Calculated properties

Compound & Symmetry & Case & Theory & Remark & Result & measured \\
\hline
anti-K2NiF4-type Ca4OSb2 & - & - & DFT (r2SCAN) & - & D_calc 3.874 g/cm^3; average nearest-neighbour interatomic distance 2.688 Å; a 4.697 Å; lattice constant c 16.31 Å; average Sb-site bond length (9 nearest neighbors) 3.294 Å & a = 4.677 Å \\
orthorhombic ordered Zr1.5Ti1.5Te2 & Amm2, #38 & +2% [100] uniaxial strain, lateral dimensions fixed & r2SCAN+D3(BJ) & doubtful & electronic density of states near the Fermi level (within about 0.2 eV) 0.467 states/eV per atom & - \\
trigonal CGe2Pb2Si & P3m1, #156 & - & r2SCAN+rVV10 & doubtful: it includes the strain energy of another functional's geometry & ΔH_f 0.63 eV atom⁻¹ & - \\
MgScNO & P4/mmm & at 2.5 GPa & HSEsol & - & calculated E_g^dir 1.859 eV & - \\
Ag2Sb & C2/c & - & DFT (PBEsol) & - & electrical resistivity at 300 K 43.4 μΩ-cm & - \\
Sb2O2S & C2/c & - & DFT (PBEsol) & - & D_calc 5.501 g/cm^3; average nearest-neighbour interatomic distance 2.171 Å; a 10.13 Å; length of lattice vector b 6.030 Å; lattice constant c 6.607 Å; interaxial angle β in the conventional cell 113.1 ° & - \\
rhombohedral P2ScTa & R-3m, #166 & - & TM & - & atomic volume 16.8 Å3/atom & - \\
tetragonal Au2CuSnSr & I-4m2, #119 & - & vdW-DF2 & doubtful: it relaxed to a cell whose proportions differ from the given one's by over 8% & ΔH_f -0.52 eV atom⁻¹ & - \\
ZrCoAl5 & P4/mmm & - & DFT (r2SCAN) & - & atomic volume 15.9 Å3/atom & - \\
hexagonal STeTi & P-6m2, #187 & - & HSE06+D3(BJ) & - & electronic density of states near the Fermi level (within about 0.2 eV) 0.449 states/eV per atom; largest local spin magnetic moment μ_spin 0.052 Bohr magnetons & - \\
TiSnS4 & I-4 & - & PBEsol+DMFT & - & long-time d-shell moment in the paramagnet (maximum over sites) 0.000 Bohr magnetons; maximum instantaneous local moment of a d shell 1.466 Bohr magnetons & - \\
tetragonal Ba2OPo & P4/nmm, #129 & - & DFT (PBEsol) & - & ε(0) 17.8 & - \\